r2SCAN gives NaCuNb2S4 (space group R-3m) a volume of 18.0 Å³/atom.
r2SCAN gives Ca7Ag4Si4 (space group Imm2) a volume of 24.6 Å³/atom.
r2SCAN gives Sr2PO3N (space group C2/m) a volume of 13.8 Å³/atom.
r2SCAN+rVV10 predicts that Li3MgAlTe2Se2 (space group P2_1/c) has a volume of 22.7 Å³/atom.
vdW-DF3-opt2 predicts that La3Te2Br2 (space group R-3m) has a volume of 33.6 Å³/atom.
r2SCAN+rVV10 predicts that TlAs4O6I (space group P6/mmm) has a volume of 18.4 Å³/atom.
r2SCAN predicts that EuZnAsF (space group P4/nmm) has a volume of 18.6 Å³/atom.
r2SCAN predicts that SmLu2Pd2 (space group Cmmm) has a volume of 23.2 Å³/atom.
r2SCAN+rVV10 predicts that ErScCl6 (space group R-3) has a volume of 25.1 Å³/atom.
r2SCAN+rVV10 gives Ga2CrO6 (space group P-31m) a volume of 9.3 Å³/atom.
r2SCAN predicts that NaVF6 (space group R-3) has a volume of 14.2 Å³/atom.
PBE gives Ca2PdPt (space group Fm-3m) a volume of 21.6 Å³/atom.
r2SCAN gives InAlS3 (space group I4_1/amd) a volume of 21.4 Å³/atom.
r2SCAN predicts that CaPtZn (space group Pnma) has a volume of 19.6 Å³/atom.
r2SCAN predicts that Ti2W3CuC4 (space group P-6m2) has a volume of 11.1 Å³/atom.
r2SCAN+rVV10 predicts that Li2BaTiS4 (space group I-42m) has a volume of 22.7 Å³/atom.
r2SCAN predicts that Sc6Cu16Al7 (space group Fm-3m) has a volume of 14.5 Å³/atom.
As measured, Ca3WO6 (P21/c) has a volume of 12.91 Å³/atom (diffraction). r2SCAN gives Ca3WO6 (space group P21/c) a volume of 12.8 Å³/atom.
r2SCAN gives SmNiGe (space group I4_1md) a volume of 19.5 Å³/atom.
r2SCAN predicts that Al23O27N5 (space group R3m) has a volume of 9.2 Å³/atom.
r2SCAN+rVV10 predicts that niobium dioxide bromide (space group Ama2) has a volume of 19.3 Å³/atom.
r2SCAN+rVV10 gives SrCuSb (space group P63/mmc) a volume of 25.7 Å³/atom.
r2SCAN predicts that Sr3H2(BH4)2F2 (space group C2/m) has a volume of 11.0 Å³/atom.
r2SCAN+rVV10 gives Cs2LiRhI6 (space group P-3m1) a volume of 37.7 Å³/atom.
r2SCAN predicts that CaUO4 (space group R-3m) has a volume of 12.7 Å³/atom.
r2SCAN gives Co20Ga3B6 (space group Fm-3m) a volume of 9.8 Å³/atom.
Experimentally, NaOH (P21/m) has a volume of 10.98 Å³/atom (diffraction). r2SCAN gives sodium hydroxide (space group Cmc2_1) a volume of 9.8 Å³/atom.
r2SCAN+rVV10 gives silver bismuth tetraiodide (space group P2/m) a volume of 37.8 Å³/atom.
In the lab, LuIn3 (Pm-3m) shows a volume of 23.59 Å³/atom (diffraction). PBE predicts that LuIn3 (space group Pm-3m) has a volume of 24.5 Å³/atom.
Experimentally, LaOF (R-3m) has a volume of 15.96 Å³/atom (diffraction). PBEsol gives lanthanum oxyfluoride (space group Fddd) a volume of 15.6 Å³/atom.
r2SCAN gives PaPt2Sn (space group Fm-3m) a volume of 20.2 Å³/atom.
PBEsol predicts that AgScSn2S6 (space group C2/m) has a volume of 22.1 Å³/atom.